How well do first-principles methods describe AlSnO(BO3) (Pnma)?

Band gap
- calculated, hybrid DFT (HSE06): 3.66 eV
- calculated, r2SCAN+rVV10: 2.87 eV
- calculated, evGW0: 4.62 eV
- calculated, DFT (r2SCAN): 3.13 eV
- measured: 3.73 eV (powder, UV/Vis diffuse reflectance)